Calculations on Al3P2As (space group Imm2) with HSE yield a calculated VBM–CBM gap of 2.17 eV.
Calculations on wurtzite GaAs with DFT-LDA (remark: doubtful: the gap is so narrow that the bands may be crossed or inverted) yield a calculated VBM–CBM gap of 0.03 eV. In experiments on GaAs (zincblende, F-43m), the band gap is 1.4 eV.
With GGA-PBE, we obtain for Y2PtPdBi2 (space group R3m) a calculated VBM–CBM gap of 0.00 eV.
With PBE+D3(BJ), we obtain for the (001) surface of indium aluminum oxide InAlO3 (space group C2/m) (slab thickness = 17.6 Å) a calculated VBM–CBM gap of 0.96 eV.
With SCAN, we obtain for La2Pt3AuSi4 (space group Amm2) a calculated VBM–CBM gap of 0.00 eV.
Calculations on anatase-type ZrO2 with HSE yield a calculated VBM–CBM gap of 5.50 eV. Experiment gives ZrO2 (phase not stated) a band gap of 5.8 eV (indirect).
With PBE+D3(BJ), we obtain for the (001) surface of rock-salt RbF (slab thickness = 11.5 Å) a calculated VBM–CBM gap of 4.85 eV. As measured, bulk RbF (Fm-3m) has a band gap of 10.0 eV (approximate value).
Calculations on the (100) surface of TiNbS4 (space group Cmmm) (12.5 Å film) with GGA-PBEsol yield a calculated VBM–CBM gap of 0.00 eV.
With PBE0@PBE, we obtain for the indium aluminum nitride InAl2N3 (space group Cmc2_1) a calculated VBM–CBM gap of 4.13 eV.
With HSE, we obtain for a sheet of In6Ga2Se3S5 a calculated VBM–CBM gap of 2.84 eV.
Calculations on the (010) surface of rhodium silicide RhSi (space group P2_1/c) (slab thickness = 4.6 Å) with GGA-PBE yield a calculated VBM–CBM gap of 0.00 eV.
Calculations on WSSe (space group P3m1) with DFT-LDA yield a calculated VBM–CBM gap of 0.50 eV. Experiment gives WSSe (P3m1) an optical gap of 1.89 eV (film, 1 layer, 4 K, reflectance contrast and photoluminescence).